Computed values

Crystal, Symmetry, System, Functional, Remark, Highest zone-center phonon [cm-1], experiment
tetragonal Sb2AlP2As, I4/mmm, -, PET-OMAD-S (machine-learned potential), without LO-TO splitting, 224, -
tetragonal CClN, I4mm, under an applied pressure of 4 GPa, r2SCAN+D3(BJ), without LO-TO splitting, 2265, "CClN (Pmmn) at ambient pressure: highest zone-centre phonon 2210 cm⁻¹ (polycrystal, 78 K, Raman)"